DFT results

We ran SevenNet-0 (machine-learned potential) on GeSi₂N₄ (R3m) (+1.2% biaxial strain in the (11-20) plane) and found that its cell volume per atom is 9.2 Å³/atom. We ran DFT-PBEsol on CuAu-ordered AgInSe2 (P-4m2) (-1.5% biaxial strain in the (110) plane) and found that its cell volume per atom is 27.0 Å³/atom. Experimentally, unstrained AgInSe2 (I-42d) has a volume of 27.27 Å³/atom (diffraction). When WCrAl₁₀ (P312) is calculated with SevenNet-l3i5 (machine-learned potential), the cell volume per atom is 15.2 Å³/atom. We ran DFT-PBEsol on MgZnO2 (P3m1) (P3m1 order with 25% unlike pairs) and found that its cell volume per atom is 11.9 Å³/atom. We ran SevenNet-l3i5 (machine-learned potential) on Mg3ZnF8 (Immm) and found that its cell volume per atom is 11.5 Å³/atom. When HfS₂ (P6₃mc) is calculated with PET-OMat-S+D3(BJ) (machine-learned potential), the cell volume per atom is 21.8 Å³/atom. When SnPbSi (P3m1) is calculated with DFT-PBE, the cell volume per atom is 32.8 Å³/atom. When Bi2Pd (I4/mmm) is calculated with PBE+D3(BJ), the cell volume per atom is 24.0 Å³/atom. Measurements on Bi2Pd (I4/mmm) find a volume of 24.46 Å³/atom (diffraction). We ran PET-OMat-S+D3(BJ) (machine-learned potential) on LiCuS (P6₃/mmc) and found that its cell volume per atom is 13.7 Å³/atom. We ran r2SCAN+rVV10 on Ta₂WCo₉ (R3m) and found that its cell volume per atom is 11.4 Å³/atom. When orthorhombic tridymite (SiO₂) (C222₁) is calculated with MACE-MPA-0 (machine-learned potential), the cell volume per atom is 15.8 Å³/atom. In experiments on SiO2 (C2221), the volume is 15.08 Å³/atom (diffraction). We ran DFT-PBEsol on HfWO₄ (P4/mmm) (-1.5% uniaxial strain along [001]) and found that its cell volume per atom is 10.1 Å³/atom.